Calculated properties

With HSEsol, we obtain for tetragonal LaCuOSe [P4/nmm] a calculated energy gap of 2.67 eV. As measured, it has a band gap of 2.8 eV (ZrCuSiAs type). With HSE06@PBE, we obtain for orthorhombic SnSiSe₂F₂ [Pmn2₁] (in the unit cell of SnSiS₂F₂) a calculated energy gap of 1.34 eV. Calculations on O3-NaScO₂ (-1.5% biaxial strain parallel to (0001)) with PBEsol yield a calculated energy gap of 3.93 eV. With r²SCAN, we obtain for monoclinic intermetallic Fe₇Co₆Ni [P2/m] (+1% biaxial strain parallel to (001)) a calculated energy gap of 0.00 eV. With r²SCAN, we obtain for orthorhombic intermetallic PtSn₄ [Ccce] (+1.5% uniaxial strain parallel to [001]) a calculated energy gap of 0.00 eV. Experimentally, unstrained PtSn4 (orthorhombic PtSn4 type, Ccce) has a band gap of 0 eV (metallic, no gap). With PBE+D3(BJ)+U, we obtain for tetragonal CaCu₂O₂ (calcium copper oxide) [I4₁/amd] (+0.8% uniaxial strain parallel to [110]) a calculated energy gap of 2.19 eV. With PBEsol, we obtain for gamma-CuBr [F-43m] a calculated energy gap of 0.42 eV. As measured, it has a band gap of 3.08 eV. Calculations on tetragonal Ba₂HfPbO₆ (barium hafnium lead oxide) [P4/mmm] with HSE06@PBE yield a calculated energy gap of 1.52 eV. With PBE0, we obtain for rhombohedral Sb₂SSeTe [R3m] (-2.25% biaxial strain parallel to (0001)) (remark: doubtful: the step to a band edge, which was taken from another method's bands, may not hold here) a calculated energy gap of 0.95 eV. Calculations on hexagonal W₃MoSe₈ (tungsten molybdenum selenide) [P-6m2] with PBE0@PBE yield a calculated energy gap of 2.01 eV. With PBE0, we obtain for orthorhombic Si₂GeSn [Pmm2] (+1.5% shear, axes [100] and [001]) a calculated energy gap of 1.22 eV. Calculations on monoclinic PdNiSi₂ (palladium nickel silicide) [P2₁/m] (-1% biaxial strain parallel to (001)) with PBEsol yield a calculated energy gap of 0.00 eV.